Compound & Symmetry & Case & measured & Method & Calculated VBM–CBM gap [eV] \\
\hline
cesium ytterbium iodide CsYbI3 & Pnma & - & - & HSE06 & 3.14 \\
lanthanum nickel rhodium oxide La2NiRhO6 & C2/m & - & - & r2SCAN+U & 0.00 \\
InCl & Cmcm & - & - & HSE06 & 1.45 \\
KLaF4 & Pnma & - & - & r2SCAN0 & 10.65 \\
CuCrSe2 & P-3m1 & - & - & r2SCAN+rVV10 & 0.00 \\
Li2Mn(OH)6 & P31c & - & - & r2SCAN+rVV10 & 3.24 \\
silver manganese oxide Ag4Mn3O8 & P4332 & - & - & r2SCAN+U & 0.95 \\
Nb2CoB2H & P4/mbm & - & - & r2SCAN & 0.00 \\
lithium manganese tungsten chloride LiMnWCl6 & P312 & - & - & r2SCAN+U & 3.36 \\
LaNi3ZnAl & P2/m & - & - & r2SCAN & 0.00 \\
barium chromium osmium oxide Ba2CrOsO6 & P63/mmc & - & - & r2SCAN+U & 1.26 \\
KYSiSe4 & P21 & start: r²SCAN & - & GW (G0W0@r2SCAN) & 3.79 \\
potassium silver bromide KAg4Br5 & I-4 & - & - & r2SCAN & 1.96 \\
barium lanthanum selenide BaLa2Se4 & I-42d & - & - & G0W0 with spin-orbit coupling & 3.00 \\
A15 V3As & Pm-3n & - & band gap 0 eV (A15, a metal, no gap) & PBE & 0.00 \\
perovskite YTiO3 & Pnma & - & band gap 0.6 eV (single crystal, 4 K, absorption onset) & HSE06+D3 & 2.05 \\
ordered RbI1.5Br1.5 & Pmn21 & - & - & r2SCAN+rVV10 & 2.19 \\
AgCuSe & Cmcm & - & - & HSE06 & 1.40 \\
cubic CsMnF3 & - & - & - & r2SCAN+U & 5.06 \\
ordered Mg0.75Cd0.25S & P-43m & - & - & HSEsol & 3.72 \\
orthorhombic ZnSiN2 & Pna21 & - & - & HSE06 & 4.86 \\
barium yttrium indium telluride Ba2YInTe5 & Cmc21 & - & band gap 1.36 eV (powder, diffuse reflectance) & HSE06 & 1.41 \\
barium zinc sulfide Ba2ZnS3 & C2/m & - & Ba2ZnS3 (Pnma): band gap 3.18 eV (powder, optical absorption spectrum) & r2SCAN & 2.25 \\
SbCl5 & P63/mmc & - & - & HSE06 & 2.65 \\